Compound & Space group & System & Method & Result & lab value \\
\hline
Cd2Hg3Zn3Se8 & P3m1 & - & B1WC & calculated lowest direct band-gap energy E_dir 0.652 eV & - \\
RbH & R3m & - & BLYP & calculated lowest direct band-gap energy E_dir 3.034 eV & RbH (Fm-3m): band gap 4.91 eV (powder, optical transmission) \\
Al4As3GaP2 & I-4m2 & - & r2SCAN & calculated lowest direct band-gap energy E_dir 1.884 eV & - \\
NbSe2H & R3m & - & HSE06+D3(BJ) & calculated lowest direct band-gap energy E_dir 2.316 eV & - \\
glaserite-type K3O8V2Y & - & - & DSH & calculated lowest direct band-gap energy E_dir 7.416 eV & - \\
Zr2Sn3S7Se3 & P3m1 & - & PBE0-1/3+SOC & calculated lowest direct band-gap energy E_dir 2.853 eV & - \\
Ag2Ga2SSe3 & C2 & +1.6% biaxial strain in the (001) plane & HSE06 & calculated lowest direct band-gap energy E_dir 1.526 eV; energy relative to the unstrained structure 3.028 meV/atom; mean in-plane stress σ∥ (positive = tensile) 1.250 GPa & - \\
Br2Cs2H4K3Na & Amm2 & - & HSE06 & calculated lowest direct band-gap energy E_dir 3.473 eV & - \\
Ba2HfO6Zr & Fm-3m & at 5 GPa & DD-r²SCANH & calculated lowest direct band-gap energy E_dir 5.745 eV & - \\
GeO4Sn & I41md & - & r²SCAN+rVV10 & calculated lowest direct band-gap energy E_dir 1.968 eV & - \\
Ag2Au2O4PbSn & C2 & +0.5% biaxial strain in the (001) plane & LAK & calculated lowest direct band-gap energy E_dir 1.392 eV & - \\
1T-HfSe2 & P-3m1 & - & HSE06+D3(BJ) & calculated lowest direct band-gap energy E_dir 2.023 eV & smallest direct gap 2.02 eV (1T, reflectivity) \\
Ag2AlInS2Se2 & C2 & - & HSE06 & calculated lowest direct band-gap energy E_dir 1.953 eV & - \\
Cl4HgPb2 & C2/m & - & HSE06 & calculated lowest direct band-gap energy E_dir 2.695 eV; harmonic mean of the directional hole effective masses 0.640 m_0 & - \\
BiO8Sb3 & C2 & +2% biaxial strain in the (001) plane & HSE06 & calculated lowest direct band-gap energy E_dir 3.681 eV & - \\
O4SnZn2 & Cmmm & - & r2SCAN & calculated lowest direct band-gap energy E_dir 1.454 eV & - \\
C5Si4Ti & I-4m2 & - & HSE06 & calculated lowest direct band-gap energy E_dir 1.866 eV & - \\
At2Cs2F2Pb & I4/mmm & at 1.5 GPa & LDA & calculated lowest direct band-gap energy E_dir 2.599 eV & - \\
ZnTlAlSe3Te & P1 & -0.5% biaxial strain in the (001) plane & GW (G₀W₀@r²SCAN) & calculated lowest direct band-gap energy E_dir 1.536 eV & - \\
CCsFO3Sr & P-6m2 & +1.5% biaxial strain in the (11-20) plane, other dimensions held & r2SCAN & calculated lowest direct band-gap energy E_dir 4.797 eV & - \\
marcasite-type RuSb2 & Pnnm & - & HSE06 & calculated lowest direct band-gap energy E_dir 0.949 eV & smallest direct gap 0.79 eV (orthorhombic marcasite-type, single crystal, along c, infrared reflectivity) \\
Cu2MgS4Si & I-42m & +2.25% biaxial strain in the (001) plane, other dimensions held & HSE06 & calculated lowest direct band-gap energy E_dir 2.748 eV & unstrained Cu2MgS4Si (Pmn21): optical gap 3.2 eV (at an unstated temperature, by diffuse reflectance) \\
MgIn2Se4 & P-42m & - & PBEsol & calculated lowest direct band-gap energy E_dir 1.059 eV & - \\
FInSe & C2/m & - & LDA & calculated lowest direct band-gap energy E_dir 1.099 eV & - \\